Simulation summary

At the DFT (LDA) level, ordered Ge0.25Si0.75O2 (C2) ((100) plane strained biaxially by +2%) shows a volume of 14.3 Å³ per atom.
According to SevenNet-l3i5 (machine-learned potential), TlLaTa2O7 (P4/mmm) has a volume of 15.7 Å³ per atom.
At the PBE+U level, Na5Fe2Cr5O12 (C2) shows a volume of 10.6 Å³ per atom.
According to PET-OMat-S (machine-learned potential), WSb2 (Pnnm) has a volume of 23.6 Å³ per atom.
At the PBE+D3(BJ) level, CuSb2GaSe5 (P3m1) shows a volume of 22.4 Å³ per atom.
At the DFT (PBE) level, Ba2ZrSnO6 (P4/mmm) shows a volume of 14.9 Å³ per atom.
According to PET-OMAD-S (machine-learned potential), ordered Cd0.5Zn0.5Se0.5Te0.5 (R3m) has a volume of 22.5 Å³ per atom.
According to DFT (PBE), Cu2ZnSnS4 (I-42m) ((001) plane strained biaxially by +0.8%) has a volume of 20.6 Å³ per atom. When unstrained Cu2ZnSnS4 (I-4) is measured, the volume is 20.02 Å³/atom (293 K, diffraction).
At the PET-OMat-S+D3(BJ) (machine-learned potential) level, LiCuS (P63/mmc) (+2% biaxial strain in the (0001) plane) (remark: doubtful: it relaxed to a cell whose proportions differ from the given one's by over 8%) shows a volume of 13.8 Å³ per atom.
At the MACE-MPA-0+D3(BJ) (machine-learned potential) level, YAlO3 (R-3) shows a volume of 11.3 Å³ per atom. Experimentally, YAlO3 (P63/mmc) has a volume of 12.34 Å³/atom (diffraction).
According to DFT (r2SCAN), Ga3AlN4 (Amm2) (-1% uniaxial strain along [010]) has a volume of 11.1 Å³ per atom.
At the DFT (PBEsol) level, HfTi3Se5O3 (Pmm2) (P = 3 GPa) shows a volume of 18.1 Å³ per atom.
According to SevenNet-l3i5 (machine-learned potential), Ba2LaTaO6 (R-3) has a volume of 16.6 Å³ per atom.
According to PET-MAD-S 1.6 (machine-learned potential), Ga4AlPSb4 (Cm) has a volume of 27.1 Å³ per atom.
At the revTPSS level, MgInB2C2 (Pmm2) shows a volume of 11.7 Å³ per atom.
According to EAM (force field), Fe4Ni (Fmmm) ((001) plane strained biaxially by +2%) has a volume of 12.0 Å³ per atom.
According to DFT (PBE), MnCoPd3Ni3 (Pmm2) has a volume of 13.0 Å³ per atom.
According to DFT (PBEsol), face-centered cubic Ru has a volume of 13.4 Å³ per atom. When Ru (P63/mmc) is measured, the volume is 13.57 Å³/atom (diffraction).
At the Stillinger-Weber (force field) level, ordered Cd0.4Zn0.6S0.8Se0.2 (R3m) (P = 1.5 GPa) shows a volume of 21.9 Å³ per atom.
According to SevenNet-l3i5 (machine-learned potential), PtPd2NiSi4 (Pm) has a volume of 14.4 Å³ per atom.
According to optB86b-vdW, PtCuSn2 (P-3m1) has a volume of 19.7 Å³ per atom.
At the DFT (PBE) level, Zr2Ni2ZnGe (Amm2) ([010] axis strained uniaxially by +1%) shows a volume of 15.5 Å³ per atom.
At the MACE-MPA-0+D3(BJ) (machine-learned potential) level, ordered Sr0.5Ca0.5ZrO3 (P4/mmm) shows a volume of 14.4 Å³ per atom.
At the GFN1-xTB (tight binding) level, beta-GaN ([001] axis strained uniaxially by +1.5%) shows a volume of 13.0 Å³ per atom. In the lab, unstrained GaN (P63mc) shows a volume of 11.52 Å³/atom (diffraction).